Simulation summary

crystal & symmetry & system & method & result & experiment \\
\hline
trigonal Te & P3121 & - & PET-OMat-S+D3(BJ) (machine-learned potential) & bulk modulus B 33 GPa & bulk modulus = 23 GPa (298 K, isothermal) \\
CdZnSe$_2$(11$\bar{2}$0) surface & R3m & slab thickness = 4.1 Å & HSE06@PBE & computed minimum direct band gap 3.047 eV & bulk CdZnSe2 (alloy, F-43m): band gap = 2.1 eV (experimental value quoted from Adachi's 2009 compilation) \\
CdIn & Cmmm & (010) surface, 11.8 Å film & revPBE & WF 3.9 eV & - \\
Mo3SnS8 & P-6m2 & Re substituting for Mo (site 2 of 2), 16.7% Re & rev-vdW-DF2 & average DOS within approximately ±0.4 eV of the Fermi level 0.198 states/eV per atom; spin polarisation of the electronic states near the Fermi level 5.31 % & - \\
AlIn$_3$O$_6$ & R3 & - & PBEsol+D3 & mixing enthalpy with respect to R$\bar{3}$c In$_2$O$_3$ and R$\bar{3}$c Al$_2$O$_3$ 34.53 meV/atom & - \\
M'-YTaO4 & P2/c & (010) surface, 16.6 Å film & PBE0@PBE & ionization potential 9.2 eV & - \\
HfZrS4 & C2/m & sheet, 2 layers & HSE06@PBE & computed minimum direct band gap 2.136 eV & - \\
rhombohedral Sb & R$\bar{3}$m & - & DFT-PBE & average DOS within approximately ±0.4 eV of the Fermi level 0.220 states/eV per atom & - \\
MgZnSe$_2$ & R3m & phosphorus substitutional on selenium (next to 3 Mg and 1 Zn), P doping level: 7.14% & DFT-PBEsol & computed maximum gap around the Fermi energy 1.347 eV; computed energy of the lowest unoccupied state relative to the highest occupied state 0.000 eV & - \\
TiTaSiGe(010) surface & Cm & slab thickness = 5.3 Å & PET-MAD-S 1.6 (machine-learned potential) & surface energy γ 1.8 J/m² & - \\
CaF2-type NiSi$_2$(111) surface & - & slab thickness = 18.7 Å & DFT-r2SCAN & surface energy γ 1.1 J/m² & - \\
Ni$_2$GeSi(001) surface & P2$_1$/m & slab thickness = 11.5 Å & DFT (LDA) & WF 4.7 eV & - \\
bronze-phase TiO$_2$(110) surface & - & slab thickness = 3.6 Å & DFT-PBEsol & average nearest-neighbour interatomic distance 1.815 Å; height difference between the highest and lowest nuclei in the film 2.943 Å; minimum interatomic distance 1.782 Å & - \\
GeSi7 & Pm & P substituting for Si (site 6 of 14), 3.57% P & DFT-PBEsol & a-axis length 7.718 Å; lattice constant b 3.872 Å; c-axis length 10.86 Å; average bond length at the dopant site (4 nearest neighbors) 2.343 Å; volumetric strain based on volume per atom -0.808 % & - \\
α-PbO & P4/nmm & sheet, 3 layers & DFT (LDA) & ionization potential 4.5 eV & - \\
S-MgCuAl$_2$(001) surface & - & slab thickness = 7.0 Å & rev-vdW-DF2 & average DOS within approximately ±0.2 eV of the Fermi level 0.387 states/eV per atom & - \\
12R-PbI$_2$ & - & 2D sheet, 3 ML & PBE+D3 & computed energy band gap 2.4 eV & PbI2 (P63mc): optical gap = 2.58 eV (nanostructure, 3 layers, 3 nm, 4 K, exciton photoluminescence peak wavelength) \\
Zr$_3$TiPt$_4$Si$_4$ & Pm & neutral silicon antisite on the platinum site (site 1 of 4), 24-atom cell, chemical potentials of the pure elements & DFT-r2SCAN & ΔE$_f$ 2.4 eV & - \\
B20 CoGe(001) surface & P2$_1$3 & slab thickness = 7.0 Å & DFT-PBEsol & WF 4.6 eV & - \\
Nb₂STeSe₂ & - & 2D form & r²SCAN+rVV10 & average DOS within approximately ±0.4 eV of the Fermi level 0.610 states/eV per atom & - \\
Li$_3$PSe$_2$S$_2$ & Fmm2 & - & DFT (LDA) & bulk modulus B 35 GPa & - \\
NbW$_3$SSe$_7$ & P3m1 & neutral tungsten antisite on the selenium site (site 7 of 7), 36-atom simulation cell & rev-vdW-DF2 & mean radial displacement of the defect's first coordination shell (positive outward) -0.301 Å; largest displacement of a host atom 0.333 Å & - \\
Pb$_2$SeS & - & 2D sheet & revTPSS & effective mass of electrons 0.15 m0 & - \\
zinc-blende AlAs & F-43m & neutral Al interstitial, 32-atom cell & DFT-PBEsol & largest displacement of a host atom 0.201 Å & - \\